First-principles data

ordered Ga0.5Al0.5N (P3m1, #156), (0001) biaxial strain, ε∥ = +2%, ε⊥ = 0 by DFT (PBEsol) => calculated band gap 2.56 eV
zinc hafnium tin oxide (Zn2HfSnO6) (R3, #146) by HSE06@PBE => calculated band gap 4.56 eV
L12 Ni3Ge (Pm-3m, #221), P = 4 GPa by DFT (PBE) => calculated band gap 0.00 eV
TaNbCN (R-3m, #166), R-3m configuration, 12% heteroatomic pairs by r2SCAN meta-GGA => calculated band gap 0.00 eV
sodium barium bismuth oxide (NaBa3BiO6) (R-3c, #167), -1% strain applied along the [1-100] axis by DFT-LDA => calculated band gap 2.08 eV
AuAg2PdIn (R3m) by r2SCAN meta-GGA => calculated band gap 0.00 eV
lead zirconium tin oxide (Pb2ZrSnO6) (P4/mmm, #123) by DFT (PBE) => calculated band gap 2.01 eV
cadmium zinc indium oxide (CdZn2In2O6) (R3m, #160) by HSE06 hybrid DFT => calculated band gap 1.89 eV
ordered Hf0.5Zr0.5O2 (P-4m2, #115), shear strain of +4.5% between the [001] and [110] directions by GW (G0W0@PBE) => calculated band gap 5.89 eV
scandium aluminum indium nitride (Sc2AlIn3N6) (C2/m, #12) by HSE06 hybrid DFT => calculated band gap 3.05 eV
In2Ga2AlN5 (C2221) by PBE+D3 => calculated band gap 0.78 eV
scandium telluride (Sc2Te3), 2D form, uniaxial Δa/a0 = +2%, with a the shortest lattice vector by HSE06 hybrid DFT => calculated band gap 1.33 eV
lead telluride (PbTe) (Fm-3m, #225), with the lattice vectors of SnTe by PBEsol0 => calculated band gap 1.16 eV [measured: unstrained PbTe (rock-salt, Fm-3m): band gap = 0.3 eV]
titanium niobium tungsten carbide (TiNb5W2C4) (Pm, #6) by rSCAN => calculated band gap 0.00 eV
ordered Hf0.25Zr0.75O2 (P-4m2, #115), (100) biaxial strain, ε∥ = +2.25%, ε⊥ = 0 by GW (G0W0@PBEsol) => calculated band gap 5.68 eV
Fe7Pd intermetallic (Cmmm, #65), +2% [100] uniaxial strain, lateral dimensions fixed by DFT-LDA => calculated band gap 0.00 eV
CdHgPCl (Pmm2, #25), +2.4% isotropic strain within the (010) plane by PBEsol+D3 => calculated band gap 0.94 eV
ordered MoS1.5Se0.5, 2D form, ε = +1.5% along the shortest lattice translation, zero transverse strain by DFT (PBEsol) => calculated band gap 1.64 eV
NaYIr5Cu5 intermetallic (Cmm2, #35) by vdW-DF-cx => calculated band gap 0.00 eV
strontium calcium ruthenium oxide (SrCaRu2O6) (P4/mmm, #123), P = 12 GPa by HSE03 => calculated band gap 0.00 eV
quartz (SiO2) (P3_121, #152), +2.4% isotropic strain within the (0001) plane by revPBE => calculated band gap 5.87 eV [measured: unstrained SiO2 (hexagonal, P3121): band gap = 8.9 eV (direct)]
hexagonal LiIO3, (0001) biaxial strain, ε∥ = +2%, ε⊥ = 0 by PW91 => calculated band gap 2.71 eV [measured: unstrained LiIO3 (P63): band gap = 4.0 eV (298 K)]
WMoS2Se2 (Cm, #8), -1% isotropic strain within the (100) plane by DFT-LDA => calculated band gap 0.80 eV [measured: WMoS2Se2 (alloy, P63/mmc): optical gap = 1.74 eV (nanostructure, UV-Vis absorbance)]
BaSrHfPbO6 (Pmmm, #47), with the lattice vectors of BaSrHfTiO6 by HSE06 hybrid DFT => calculated band gap 3.94 eV